Calculated properties

Calculations on AgAu2Cu5 (space group Cmmm) with DFT-r2SCAN yield a density of states N(E) averaged over approximately EF ± 0.4 eV of 0.267 states/eV per atom, a highest zone-center phonon frequency of the computed cell of 210.8 cm⁻¹ and a mixing energy relative to Au3Cu5 and Ag3Cu5 in the Cmmm structure of -18.77 meV/atom.
Calculations on zinc-blende ZnSe (space group F-43m) with rSCAN yield a volume per atom of 22.7 Å³/atom. In the lab, it shows a volume of 22.55 Å³/atom (diffraction).